PtPd₉Bi₂ (P4/mmm, no. 123), Ni dopant on a Pd site (site 2 of 4), 1 out of 18 | BEEF-vdW | N(E) within ~0.4 eV of EF: 1.026 states/eV per atom
Na3LiBe4Sb4 (I4mm) | PBEsol | polycrystalline P-wave velocity: 3.778 km s⁻¹ | S-wave velocity of the polycrystalline material: 2.122 km s⁻¹ | Debye characteristic temperature from elastic data: 256.5 K
stannite-type Cu₂HgGeS₄, Ni dopant on a Hg site, 1 out of 4 | HSE06 (remark: doubtful: it includes the strain energy of another functional's geometry) | energy of substitution: -0.17 eV
Au₃Ag (0001) surface (P6₃/mmc, no. 194), film thickness 7.2 Å | MS0 | N(E) within ~0.2 eV of EF: 0.366 states/eV per atom
ordered Hf₀.₈Zr₀.₂C (I4/mmm, no. 139), neutral native Hf interstitial, 50 atoms per supercell, pure elements as reference | PET-OMAD-S (machine-learned potential) | energy of formation: 9.37 eV
Fe₂Co₃Pt₄ (C2/m, no. 12), Mn dopant on a Fe site, dopant: Mn, 12.5% | PBEsol | N(E) within ~0.4 eV of EF: 1.032 states/eV per atom | spin polarization near the Fermi level: -39.10 % | net spin magnetization integrated over the cell: 49.65 μB | largest local magnetic moment (spin contribution): 3.277 μB
GaAl2N3 (P4/nmm) | PBE0 | theoretical widest gap in the density of states around EF: 4.582 eV | theoretical HOMO-LUMO gap: 4.582 eV; vs experiment: GaAl2N3 (alloy, P63mc): band gap = 4.87 eV (film, optical transmittance and reflectance)
InSiTe₃ (P3̄1m, no. 162) | HSE06+D3(BJ) | theoretical widest gap in the density of states around EF: 0.949 eV | theoretical HOMO-LUMO gap: 0.949 eV
BaSr₅N₃H₃ (P31m, no. 157) | HSE06 (remark: doubtful: it includes the strain energy of another functional's geometry) | mixing energy relative to Ba₂NH and Sr₂NH in the P3̄m1 structure: 2.776 meV per atom
AgInTe₂ (I4̄2d, no. 122), Bi dopant on an In site, 1 out of 10 | PBEsol | energy of substitution: 0.99 eV
HfPdIn (P6̄2m, no. 189) | PBEsol | bulk modulus K: 142 GPa
Sc2Pd2Pt2Zn3 (Cm) | SCAN+rVV10 | N(E) within ~0.4 eV of EF: 0.319 states/eV per atom
AgInBi (Immm, no. 71) | r²SCAN | cell length a: 4.236 Å | cell length b: 5.956 Å | unit cell dimension c: 11.89 Å | theoretical density: 9.554 g/cm^3 | average nearest-neighbour interatomic distance: 2.913 Å | shortest interatomic contact: 2.884 Å
Ag₃Te₂ (001) surface (P4̄2₁m, no. 113), film thickness 5.1 Å | BLYP | electron work function: 4.77 eV
Cu7In (Fm-3m) | HSE06 | N(E) within ~0.4 eV of EF: 0.185 states/eV per atom
RbLi₂InCl₆ (112̄0) surface (R3̄, no. 148), film thickness 9.6 Å | HSE06 | theoretical direct gap Eg,dir: 4.741 eV